Calculated properties

BaCd2P2 [P-3m1] was studied in HSE06, where its cell volume per atom equals 26 Å³ per atom.
GaSiS<sub>3</sub> [P-31m] was studied in r2SCAN+rVV10, where its cell volume per atom equals 20 Å³ per atom.
Within r2SCAN+rVV10, Zn<sub>2</sub>HgMg<sub>2</sub>Se<sub>5</sub> [C2] is found to have a cell volume per atom of 25 Å³ per atom.
WTi<sub>2</sub>Si<sub>2</sub> [P4/mbm] was studied in r2SCAN, where its cell volume per atom equals 15 Å³ per atom.
AlInZn<sub>3</sub>O<sub>6</sub> [R3m] was studied in HSE06, where its cell volume per atom equals 11 Å³ per atom.
Within LDA, ε-FeSi [P213] is found to have a cell volume per atom of 10 Å³ per atom.
In the lab, NaV3S2O14H6 (R-3m) shows a volume of 9.90 Å³/atom (217 K, diffraction). Within r2SCAN+U, jarosite-type NaV<sub>3</sub>S<sub>2</sub>O<sub>14</sub>H<sub>6</sub> is found to have a cell volume per atom of 10 Å³ per atom.
Cd<sub>3</sub>TeSe<sub>2</sub> [Fdd2] was studied in r2SCAN+rVV10, where its cell volume per atom equals 30 Å³ per atom.